Calculated properties

formula & space group & case & observed & method & remark & result \\
\hline
Sc2InN3 & I4/mmm & - & - & mBJ & - & calculated lowest direct band-gap energy E_dir 1.572 eV \\
Bi3Sb3SeS2Te6 & - & sheet, -1.6% biaxial strain in its plane & - & PBE+D3(BJ) & - & elastic strain energy 4.152 meV/atom; average in-plane stress σ2D (+ tensile, − compressive) -1.389 N/m \\
Bi4Te3SSe2 & Pm & under uniaxial strain of -3% in the [001] direction, other dimensions fixed & - & PBE+D3(BJ) & - & elastic strain energy 4.558 meV/atom; uniaxial tensile stress (negative in compression) -1.689 GPa \\
CaCu5-type YNi5 & - & +3% biaxial strain parallel to (0001) & unstrained YNi5 (Haucke compound, P6/mmm): band gap 0 eV (a metal, no gap) & PBE & - & calculated Eg 0.00 eV \\
Al3B5C & Amm2 & +3% biaxial (001) strain at constant perpendicular cell length & - & LDA & - & average DOS within approximately ±0.2 eV of the Fermi level 0.184 states/eV per atom \\
ZrTiN2 & P4/mmm & -1% biaxial strain parallel to (110) & - & PBEsol & - & average DOS within approximately ±0.2 eV of the Fermi level 0.393 states/eV per atom; mean carrier speed at the Fermi energy 7.668 10⁵ m/s; elastic strain energy 4.854 meV/atom; mean in-plane stress σ∥ (positive = tensile) -7.234 GPa \\
Tb2MnS4 & Cmc21 & - & - & PBE & - & unit-cell parameter a 3.809 Å; lattice constant b 12.36 Å; lattice parameter c 12.88 Å \\
In2GaAsSb2 & Imm2 & same cell size and shape as In2GaPSb2 & - & PBE & - & mean nearest-neighbour (NN) spacing 2.621 Å; average As-site bond length (4 nearest neighbors) 2.604 Å \\
HZO & P21/c & - & - & SCAN & doubtful: it includes the strain energy of another functional's geometry & ΔHf -3.83 eV/atom \\
zirconium germanate & I-4m2 & 8 GPa & ZrGeO4 (I41/a) at ambient pressure: volume 10.41 Å³/atom (diffraction) & PET-OMat-S (machine-learned potential) & - & volume per atom 12.3 Å^3/atom \\
YInGa2N4 & Pmmm & 5 GPa & - & vdW-DF & - & calculated Eg 0.00 eV \\
Li2NiCuO4 & I-4m2 & - & - & PBE & - & calculated Eg 0.00 eV \\
Pb2HfNbO6 & I4mm & 5 GPa & - & r²SCAN & - & average DOS within approximately ±0.2 eV of the Fermi level 0.423 states/eV per atom \\
WMoTe4 & - & two-dimensional (2D) nanosheet, under an in-plane biaxial strain of -0.8% & - & r²SCAN & - & elastic strain energy 1.630 meV/atom; average in-plane stress σ2D (+ tensile, − compressive) -0.905 N/m \\
rocksalt cadmium telluride & - & - & CdTe (F-43m): highest zone-centre phonon 141 cm⁻¹ (Raman scattering) & r²SCAN & without LO-TO splitting & highest Γ-point phonon frequency 71 cm^-1 \\
Sr2TiRuO6 & P4/mmm & +2.4% biaxial strain parallel to (001) & - & PBEsol & - & volume per atom 12.2 Å^3/atom \\
InCoO3 & P63/mmc & - & - & PBE & - & unit-cell parameter a 3.324 Å; lattice parameter c 11.97 Å; ρ 6.430 g/cm³; mean nearest-neighbour (NN) spacing 1.976 Å \\
BaAl2B2O7 & R32 & - & - & SevenNet-l3i5 (machine-learned potential) & - & volume per atom 15.3 Å^3/atom \\
TaTi3Si3Ge & Pm & [100], [010] shear strain component = +1.2% & - & PBEsol & - & mean nearest-neighbour (NN) spacing 2.574 Å; minimum first-shell coordination distance d_min of Ta 2.576 Å; distance from tantalum to the furthest atom in its first coordination sphere 2.944 Å \\
B3Al3N5P & P3m1 & - & - & PBE & - & ΔHf -0.81 eV/atom \\
ThAu2 & P6/mmm & 1.5 GPa & ThAu2 (P6/mmm) at ambient pressure: volume 22.25 Å³/atom (diffraction) & AM05 & - & volume per atom 21.6 Å^3/atom \\
L21 Co2MnGa & - & - & a = 5.77 Å (L21 full Heusler, 300 K, powder XRD) & PBE & - & unit-cell parameter a 5.716 Å; ρ 8.626 g/cm³; mean nearest-neighbour (NN) spacing 2.475 Å; minimum first-shell coordination distance d_min of Ga 2.475 Å; distance from gallium to the furthest atom in its first coordination sphere 2.475 Å \\
Ag2MnCoO3 & P212121 & - & - & PBE+U & - & unit-cell parameter a 6.343 Å; lattice constant b 6.544 Å; lattice parameter c 10.24 Å \\
R8 silicon & - & - & - & PBEsol & - & energy relative to the lonsdaleite phase 106.2 meV/atom \\
TiSnPt2S8 & C2/m & +3.6% biaxial strain parallel to (001) & - & PBE & - & hole conductivity effective mass (directional harmonic mean) 0.767 mₑ; elastic strain energy 14.80 meV/atom; mean in-plane stress σ∥ (positive = tensile) 2.997 GPa \\
WMo2Si6 & C222 & -0.8% uniaxial strain along [010] & - & PBEsol & - & unit-cell parameter a 4.587 Å; lattice constant b 7.867 Å; lattice parameter c 6.599 Å; ρ 7.590 g/cm³; mean nearest-neighbour (NN) spacing 2.555 Å; minimum first-shell coordination distance d_min of Mo 2.562 Å \\
MgRu6As2P2 & Amm2 & - & - & PET-MAD-S 1.6 (machine-learned potential) & - & volume per atom 14.3 Å^3/atom \\
SrCaV2O6 & P4/mmm & - & - & PBE & - & ΔHf -2.75 eV/atom \\
B2PSb & R3m & 8 GPa & - & LDA & - & calculated lowest direct band-gap energy E_dir 1.907 eV \\
SnFCl & P4/nmm & - & SnFCl (Pnma): volume 22.59 Å³/atom (diffraction) & SevenNet-l3i5 (machine-learned potential) & - & volume per atom 20.5 Å^3/atom \\
ScGa3Al2N6 & P3m1 & - & - & HSE06+D3(BJ)-ATM & - & calculated Eg 3.86 eV \\
PtNiCo3 & P3m1 & - & - & PBEsol & - & net spin moment 1.26 μB/atom \\